{"compound": "ordered MoSe0.5S1.5", "space_group": "Cm", "system": "atomically thin sheet, layer count 1", "method": "LDA (VWN)", "calculated band gap [eV]": 1.69, "observed": "MoSe0.5S1.5 (alloy, P63/mmc): optical gap = 1.79 eV (1 layer, photoluminescence)"}
{"compound": "β-GaAlO3(100) surface", "space_group": "C2/m", "system": "thickness t = 5.9 Å", "method": "MACE-MPA-0 (machine-learned potential)", "surface energy [J/m2]": 0.58}
{"compound": "GeSi2", "space_group": "C2/m", "system": "(001) surface, 4.5 Å film, hydrogen-capped", "method": "MACE-MPA-0 (machine-learned potential)", "surface energy relative to the bulk and H2 molecules [J/m²]": 0.213}
{"compound": "cubic SnO2(001) surface", "space_group": "Pa-3", "system": "thickness t = 5.1 Å", "method": "MACE-MPA-0 (machine-learned potential)", "surface energy [J/m2]": 1.26}